Computed values

Co<sub>4</sub>Ga<sub>3</sub>Pb [R-3m] / HSE06 / density of states within about 0.2 eV of the Fermi level 0.330 states/eV per atom
Ta4Pd [I4/m] / r2SCAN / density of states within about 0.2 eV of the Fermi level 0.830 states/eV per atom
V<sub>5</sub>Se<sub>2</sub> [I4/mmm], [100]–[001] shear strain: +3% / vdW-DF / density of states within about 0.2 eV of the Fermi level 0.916 states/eV per atom
PdTe<sub>2</sub> (palladium ditelluride) [P-3m1], +1.5% (10-10) biaxial strain / r2SCAN / density of states within about 0.2 eV of the Fermi level 0.460 states/eV per atom / mean Fermi velocity 6.124 10⁵ m/s / energy relative to the unstrained cell 2.718 meV/atom / mean in-plane stress, positive in tension 1.174 GPa
Ti<sub>4</sub>IrNi<sub>3</sub> [R-3m], under biaxial strain of +1.6% in the (0001) plane, other dimensions fixed / HSE06 / density of states within about 0.2 eV of the Fermi level 0.759 states/eV per atom / energy relative to the unstrained cell 8.974 meV/atom / mean in-plane stress, positive in tension 6.273 GPa
theta-tantalum mononitride / rev-vdW-DF2 / density of states within about 0.2 eV of the Fermi level 0.031 states/eV per atom
Ni<sub>3</sub>Cu<sub>2</sub>Zn<sub>3</sub> [Immm], +3% (001) biaxial strain / PBEsol / density of states within about 0.2 eV of the Fermi level 0.410 states/eV per atom / energy relative to the unstrained cell 19.70 meV/atom / mean in-plane stress, positive in tension 8.563 GPa
Nb<sub>2</sub>Mo<sub>5</sub> [C2/m], -3% (001) biaxial strain / HSE06 / density of states within about 0.2 eV of the Fermi level 0.403 states/eV per atom / energy relative to the unstrained cell 46.61 meV/atom / mean in-plane stress, positive in tension -16.14 GPa
Sc<sub>2</sub>NbAs<sub>3</sub> [I4/mmm] / PBEsol / density of states within about 0.2 eV of the Fermi level 0.553 states/eV per atom
Hg4AgCuAl2 [R-3m], on the lattice of Au4AgCuAl2 / r2SCAN / density of states within about 0.2 eV of the Fermi level 0.305 states/eV per atom
NiAg<sub>2</sub>Cu<sub>4</sub> [R3m] / OFR2 / density of states within about 0.2 eV of the Fermi level 0.449 states/eV per atom / spin polarisation near the Fermi level -11.06 % / largest spin moment on one atom 0.177 μB
Nb<sub>5</sub>Ag [Cmmm], uniaxially strained by +1.6% along [001] / TASK / density of states within about 0.2 eV of the Fermi level 0.851 states/eV per atom
ScPd<sub>2</sub> [Fd-3m] / LDA / density of states within about 0.2 eV of the Fermi level 0.702 states/eV per atom
η-AuSn<sub>4</sub> [Ccce], [100]–[010] shear strain: +6.75% / r2SCAN / density of states within about 0.2 eV of the Fermi level 0.390 states/eV per atom / shear stress 0.842 GPa
Mg3Pt3Ga2 [Immm] / MS1 / density of states within about 0.2 eV of the Fermi level 0.274 states/eV per atom
Hf<sub>4</sub>Ru<sub>3</sub>Zn [P4/mmm], at 8 GPa / r2SCAN / density of states within about 0.2 eV of the Fermi level 0.214 states/eV per atom
In<sub>2</sub>SiO [I-42d] / TPSS / density of states within about 0.2 eV of the Fermi level 0.095 states/eV per atom
Pt<sub>7</sub>Cu [Fm-3m], uniaxially strained by -1% along [111] / LDA / density of states within about 0.2 eV of the Fermi level 1.213 states/eV per atom
Ni2CuIn4 [R-3m] / r2SCAN / density of states within about 0.2 eV of the Fermi level 0.512 states/eV per atom / shear modulus (Hill average) 23.52 GPa / Young's modulus (Hill average) 64.74 GPa / elastic constant C11 115.8 GPa / elastic constant C12 73.78 GPa / elastic constant C13 76.05 GPa
MgAuP [P6<sub>3</sub>/mmc], at 4 GPa / PBEsol / density of states within about 0.2 eV of the Fermi level 0.218 states/eV per atom
VHf<sub>2</sub>TaSi<sub>4</sub> [Pmmm], at 12 GPa / LDA / density of states within about 0.2 eV of the Fermi level 0.473 states/eV per atom
Hf<sub>2</sub>Co<sub>6</sub>C [Fm-3m] / LDA / density of states within about 0.2 eV of the Fermi level 0.795 states/eV per atom / spin polarisation near the Fermi level -6.49 % / largest spin moment on one atom 0.244 μB
PtAs<sub>2</sub>O<sub>2</sub> [R-3m] / vdW-DF-cx (remark: doubtful) / density of states within about 0.2 eV of the Fermi level 0.312 states/eV per atom
hcp Ni [P63/mmc], -1.5% uniaxial strain along [0001] / LDA / density of states within about 0.2 eV of the Fermi level 2.024 states/eV per atom / mean Fermi velocity 2.066 10⁵ m/s / spin polarisation near the Fermi level -82.25 % / largest spin moment on one atom 0.620 μB [observed: unstrained Ni (Fm-3m): ordered moment = 0.62 μB (for Ni, neutron scattering)]
HfTi<sub>2</sub>Ta<sub>2</sub>N<sub>5</sub> [R-3m] / HSE06 (remark: doubtful) / density of states within about 0.2 eV of the Fermi level 0.302 states/eV per atom
L12-ordered Fe<sub>3</sub>Pt, +1% (111) biaxial strain / HSE06 / density of states within about 0.2 eV of the Fermi level 0.228 states/eV per atom / spin polarisation near the Fermi level -35.06 % / largest spin moment on one atom 3.197 μB [observed: unstrained Fe3Pt (Cu3Au type, Pm-3m): ordered moment = 2.7 μB (for Fe, 4.2 K, atomically ordered)]
CSi<sub>4</sub> [Imm2] / vdW-DF-C09 / density of states within about 0.2 eV of the Fermi level 0.054 states/eV per atom
Sc<sub>4</sub>Ag<sub>2</sub>ZnAl [R-3m] / optB86b-vdW / density of states within about 0.2 eV of the Fermi level 0.954 states/eV per atom
CrMn<sub>2</sub>Al<sub>5</sub> [I4/mmm] / r2SCAN / density of states within about 0.2 eV of the Fermi level 0.481 states/eV per atom / spin polarisation near the Fermi level -20.10 % / largest spin moment on one atom 3.107 μB
TaW<sub>2</sub>Rh [Fm-3m] / PBEsol / density of states within about 0.2 eV of the Fermi level 1.373 states/eV per atom / mean Fermi velocity 2.655 10⁵ m/s
Sc<sub>2</sub>FeAl<sub>4</sub>Si<sub>2</sub> [I4/mmm] / PBEsol / density of states within about 0.2 eV of the Fermi level 0.450 states/eV per atom / shear modulus (Hill average) 62.76 GPa / Young's modulus (Hill average) 157.3 GPa / elastic constant C11 184.7 GPa / elastic constant C12 63.96 GPa / elastic constant C13 62.03 GPa
MoNb<sub>2</sub>Si<sub>3</sub>Ge<sub>3</sub> [C2] / AM05 / density of states within about 0.2 eV of the Fermi level 0.334 states/eV per atom